DFT results

DFT-PBE run on Ta2SbAsO10 (Pm), at 10 GPa finished: cell length a = 3.799 Å, lattice parameter b = 3.736 Å, c = 12.70 Å, volumetric mass density = 6.618 g/cm³, nearest-neighbor distance averaged over all atoms = 1.860 Å, average distance from the Sb site to its 6 nearest neighbors = 1.961 Å
DFT-PBE run on ScZn2CuSe4 (I-42m) finished: cell length a = 5.720 Å, c = 11.78 Å, volumetric mass density = 4.782 g/cm³, nearest-neighbor distance averaged over all atoms = 2.475 Å, minimum first-shell distance around Zn = 2.488 Å, longest Zn bond length in the first coordination shell = 2.488 Å
DFT-PBE run on RuHfSr2O6 (P4/mmm), +3% biaxial strain in the (110) plane finished: cell length a = 5.770 Å, c = 4.178 Å, volumetric mass density = 6.580 g/cm³, nearest-neighbor distance averaged over all atoms = 2.197 Å, minimum first-shell distance around Ru = 1.960 Å, longest Ru bond length in the first coordination shell = 2.089 Å
PBE+D3(BJ) run on As2S3 (P-1), -2.25% uniaxial strain along [100] finished: cell length a = 5.679 Å, lattice parameter b = 8.705 Å, c = 10.04 Å, volumetric mass density = 3.473 g/cm³, nearest-neighbor distance averaged over all atoms = 2.280 Å, minimum first-shell distance around S = 2.270 Å [measured: As2S3 (P-1): a = 5.758, b = 8.717, c = 10.268 Å (single crystal, single-crystal X-ray diffraction, on the paper's own axes); unstrained As2S3 (amorphous): density = 3.27 g/cm³ (290 K)]
r²SCAN+D3(BJ) run on Sn3HfS8 (P-4m2), at 3 GPa finished: cell length a = 4.228 Å, c = 14.26 Å, volumetric mass density = 5.152 g/cm³, nearest-neighbor distance averaged over all atoms = 2.456 Å, minimum first-shell distance around Hf = 2.420 Å, longest Hf bond length in the first coordination shell = 2.420 Å
DFT-PBEsol run on Li8PbO6 (R-3), +0.8% uniaxial strain along [0001] finished: cell length a = 5.525 Å, c = 15.77 Å, volumetric mass density = 4.286 g/cm³, nearest-neighbor distance averaged over all atoms = 1.931 Å, minimum first-shell distance around O = 1.876 Å, longest O bond length in the first coordination shell = 2.202 Å [measured: unstrained Li8PbO6 (R-3): a = 5.543, c = 15.63 Å (diffraction)]
DFT-PBE run on WSr2O5 (Pnma) finished: cell length a = 7.330 Å, lattice parameter b = 5.600 Å, c = 11.05 Å, volumetric mass density = 6.428 g/cm³, nearest-neighbor distance averaged over all atoms = 2.060 Å
DFT-PBEsol run on Ta3SbO10 (P4mm), at 3 GPa finished: cell length a = 5.262 Å, c = 9.267 Å, volumetric mass density = 5.337 g/cm³, nearest-neighbor distance averaged over all atoms = 1.892 Å, minimum first-shell distance around O = 1.850 Å, longest O bond length in the first coordination shell = 1.924 Å